FeLaSi (space group P4/nmm), -3% strain applied along the [001] axis by PBEsol => lowest zone-centre optic mode frequency (negative when imaginary) 98.51 cm^-1
NaAgO2 (space group C2/m) by vdW-DF-C09 => volume 12.7 Å³/atom
B1 PbSe, NaCl-type starting structure by rVV10 => volume 30.4 Å³/atom [lab value: volume 28.45 Å³/atom (120 K, diffraction)]
GeBiSbSe4 (space group I-4m2) by PBEsol => ρ 6.550 g/cm³, average nearest-neighbor distance 2.810 Å, lattice constant a 5.713 Å, c lattice constant 11.18 Å, average distance from the Se site to its first coordination shell 2.849 Å
Mg3HgZn2O6 (space group Cm) by MACE-MPA-0 (machine-learned potential) => bulk modulus 105 GPa
C15 V2Ta (space group Fd-3m), (001) in-plane biaxial strain of +1.2% by PET-OMAD-S (machine-learned potential) (remark: without LO-TO splitting) => top zone-centre optical mode 378 cm^-1
In2Ga2S2TeSe (space group P31m) by PBE+D3(BJ) => volume 26.7 Å³/atom
NiCo2Mn3Ge6 (space group Cmmm) by PET-OMat-S (machine-learned potential) => volume 14.5 Å³/atom
NbCu2KSe4 (space group Ama2), at p = 4 GPa by PBE (remark: doubtful) => electron effective mass m* 1.27 m_0
Mo3WS5Se3 (space group Cm), (100) in-plane biaxial strain of -1.5% by PBE+D3(BJ) => longest center-to-vertex distance in the S coordination polyhedron 2.402 Å, (100) out-of-plane strain 0.552 %
MoSTe, 2D slab, biaxially strained in plane by -2% by Stillinger-Weber (force field) => lowest zone-centre optic mode frequency (negative when imaginary) 157.8 cm^-1
B2 PdAl, +0.8% strain applied along the [110] axis by PET-OMAD-S (machine-learned potential) => volume 14.1 Å³/atom
NbLaBa2O6 (space group C2/m) by HSE06@PBE => theoretical smallest direct gap 5.186 eV
Ti2LaNaO6 (space group Fm-3m) by rSCAN => ΔHf -3.35 eV per atom
CuSe (space group F-43m) by PET-MAD-S 1.6 (machine-learned potential) => volume 20.0 Å³/atom [lab value: CuSe (P63/mmc): volume 19.31 Å³/atom (diffraction)]
B2 AlNi, (111) in-plane biaxial strain of +0.75% by EAM (force field) => strain energy 1.403 meV per atom, average in-plane stress (tensile positive) 2.600 GPa